Q: What does HSE06 give for Mo2Co2PtNi in P4/mmm?
A: The minimum optical phonon frequency ω$_{min}$ at the Γ point (imaginary modes negative) is 57.96 cm^-1.

Task: estimate the r2SCAN result for hexagonal MgScCu$_{2}$ in P6$_{3}$/mmc, hexagonal.
Answer: formation energy -0.19 eV atom⁻¹

Q: What does LDA give for monoclinic RbAgGaF$_{6}$ in C2, monoclinic?
A: The atomic volume is 16.4 A^3/atom.

Q: What does rev-vdW-DF2 give for trigonal Al$_{2}$BPAs$_{2}$ in P3m1, trigonal?
A: The CBM effective mass is 0.16 m0.

Task: estimate the r2SCAN result for tetragonal CdAs$_{2}$ in I4$_{1}$22, tetragonal (under uniaxial strain of -1.5% in the [110] direction).
Answer: minimum optical phonon frequency ω$_{min}$ at the Γ point (imaginary modes negative) 51.15 cm^-1

Q: What does AK13 give for trigonal Ca$_{2}$ZnO$_{3}$ in P$\bar{3}$m1, trigonal?
A: The hole effective mass m$_{h}$* harmonically averaged over directions is 1.050 m0.

Task: estimate the BEEF-vdW result for rhombohedral ordered Mg$_{0.5}$Hg$_{0.5}$Se$_{0.5}$Te$_{0.5}$ in R3m, rhombohedral (remark: doubtful: the gap is so narrow that the bands may be inverted).
Answer: hole effective mass m$_{h}$* harmonically averaged over directions 0.082 m0

Q: What does PBEsol give for hexagonal WCu$_{2}$ in P6/mmm, hexagonal (cell parameters taken from TiCu$_{2}$)?
A: The minimum optical phonon frequency ω$_{min}$ at the Γ point (imaginary modes negative) is 63.42 cm^-1, the ρ$_{ph}$(300 K) in the ab plane is 32.78 μΩ·cm, the phonon-limited electrical resistivity ρ$_{c}$ at 300 K is 18.36 μΩ·cm, the λ$_{e}$-ph is 0.480 and the electron mean free path (EMFP) at 300 K is 3.978 nm.

Q: What does r2SCAN give for MnMoAl in P4/nmm?
A: The elastic stiffness constant C$_{33}$ is 278.6 GPa, the elastic stiffness constant C$_{44}$ is 103.6 GPa, the polycrystalline Poisson's ratio ν (Hill average) is 0.284, the longitudinal wave speed c$_{L}$ in a polycrystal is 6.702 km s⁻¹, the polycrystalline transverse sound velocity is 3.679 km s⁻¹ and the Debye temperature from elastic constants is 512.9 K.

Task: estimate the HSE06 result for monoclinic ordered Ba$_{0.5}$Sr$_{0.5}$MoO$_{4}$ in Pm, monoclinic (+1.6% (100) biaxial strain).
Answer: atomic volume 17.0 A^3/atom

Task: estimate the PET-OMat-S (machine-learned potential) result for tetragonal ScTiInAl in I4/mmm, tetragonal.
Answer: Hill shear modulus 43.09 GPa, Hill Young's modulus E$_{H}$ 109.3 GPa, elastic stiffness constant C$_{11}$ 126.5 GPa, elastic stiffness constant C$_{12}$ 50.59 GPa, elastic stiffness constant C$_{13}$ 63.06 GPa and elastic stiffness constant C$_{33}$ 102.3 GPa

Task: estimate the PBEsol result for Ti2GeO in R3m.
Answer: elastic stiffness constant C$_{13}$ 115.5 GPa, elastic stiffness constant C$_{33}$ 336.5 GPa, elastic stiffness constant C$_{44}$ 8.51 GPa and polycrystalline Poisson's ratio ν (Hill average) 0.397

Task: estimate the HISS result for orthorhombic VB in Pnma, orthorhombic.
Answer: atomic volume 8.7 A^3/atom
As measured, VB (Cmcm) has a volume of 9.43 Å³/atom (diffraction).

Q: What does PBEsol give for rhombohedral MgHg$_{6}$Te$_{7}$ in R3m, rhombohedral (under uniaxial strain of -1.6% in the [0001] direction)?
A: The minimum optical phonon frequency ω$_{min}$ at the Γ point (imaginary modes negative) is 12.65 cm^-1.

Q: What does r2SCAN give for SiS2 in P42/mnm?
A: The atomic volume is 17.8 A^3/atom.
As measured, SiS2 (I-42d) has a volume of 21.34 Å³/atom (diffraction).

Task: estimate the PET-MAD-S 1.6 (machine-learned potential) result for rhombohedral ordered CaS$_{0.5}$Se$_{0.5}$ in R3m, rhombohedral.
Answer: κ$_{l}$,avg (300 K) 5.938 W/(m·K), basal-plane (⊥ c) lattice thermal conductivity at T = 300 K 6.277 W/(m·K), κ$_{ph}$ ∥ c at 300 K 5.259 W/(m·K) and orientation-averaged phonon thermal conductivity at 300 K for isotopically pure material 6.189 W/(m·K)

Q: What does r2SCAN+D3(BJ) give for SrBiAsO6 in P312 (+1.2% biaxial strain in the (0001) plane)?
A: The atomic volume is 14.2 A^3/atom.

Q: What does PBEsol+DMFT give for cubic MnHfF$_{6}$ in Fm$\bar{3}$m, cubic?
A: The largest paramagnetic-state d-shell local moment at long times is 4.918 Bohr magnetons and the max. instantaneous d moment is 4.926 Bohr magnetons.

Q: What does r2SCAN give for rhombohedral Pt$_{4}$Cd in R$\bar{3}$m, rhombohedral?
A: The minimum optical phonon frequency ω$_{min}$ at the Γ point (imaginary modes negative) is 38.74 cm^-1.

Q: What does SevenNet-0 (machine-learned potential) give for trigonal SrAg$_{2}$Se$_{2}$ in P$\bar{3}$m1, trigonal?
A: The elastic stiffness constant C$_{44}$ is 12.40 GPa, the polycrystalline Poisson's ratio ν (Hill average) is 0.357, the longitudinal wave speed c$_{L}$ in a polycrystal is 3.286 km s⁻¹, the polycrystalline transverse sound velocity is 1.549 km s⁻¹ and the Debye temperature from elastic constants is 176.9 K.

Q: What does PBEsol give for rhombohedral La$_{2}$PbTiO$_{6}$ in R$\bar{3}$, rhombohedral?
A: The hole effective mass m$_{h}$* harmonically averaged over directions is 0.813 m0, the Hill shear modulus is 41.91 GPa, the Hill Young's modulus E$_{H}$ is 110.8 GPa, the elastic stiffness constant C$_{11}$ is 217.9 GPa and the elastic stiffness constant C$_{12}$ is 109.3 GPa.

Task: estimate the HSE06+BSE result for cubic BaSnO3 in Pm-3m.
Answer: refractive index at 589 nm including excitonic effects 2.220
Measurements on it find a refractive index of 1.92 (cubic perovskite, single crystal, at 1800 nm).

Task: estimate the r2SCAN result for L12 Ni3Co in Pm-3m (+2.4% biaxial strain in the (001) plane).
Answer: maximum first-shell Co–neighbour separation r$_{max}$ 2.526 Å

Task: estimate the BEEF-vdW result for orthorhombic ZrWN in Imma, orthorhombic.
Answer: formation energy -0.59 eV atom⁻¹

Task: estimate the PBEsol result for Sr2Ag3In in Cm (at 3 GPa).
Answer: minimum optical phonon frequency ω$_{min}$ at the Γ point (imaginary modes negative) 64.70 cm^-1

Q: What does HSE06 give for rhombohedral Y$_{2}$Sc$_{2}$InN$_{5}$ in R3m, rhombohedral?
A: The theoretical minimum vertical band gap is 2.257 eV.

Task: estimate the PBEsol result for CaLuS2 in R-3m.
Answer: electrical resistivity at 300 K 17.6 μΩ·cm

Task: estimate the HSE06+D3 result for triclinic ordered AlTe$_{0.75}$Se$_{0.25}$At in P1, triclinic (remark: without LO-TO splitting).
Answer: ω$_{max}$(Γ) 399 cm^-1

Q: What does LDA give for monoclinic CsBeBrCl$_{2}$ in Cc, monoclinic (under uniaxial strain of +2.4% in the [100] direction)?
A: The theoretical minimum vertical band gap is 4.768 eV.

Q: What does AM05 give for orthorhombic ordered In$_{0.75}$Ga$_{0.25}$P$_{0.5}$As$_{0.5}$ in Amm2, orthorhombic (remark: doubtful: it includes the strain energy of another functional's geometry)?
A: The formation energy is -0.23 eV atom⁻¹.

Q: What does r2SCAN+SOC give for orthorhombic TaTiV$_{2}$N$_{4}$ in Pmm2, orthorhombic?
A: The formation energy is -1.38 eV atom⁻¹.

Q: What does HSEsol give for L21 FeCo$_{2}$Ge?
A: The theoretical band-gap energy is 0.00 eV.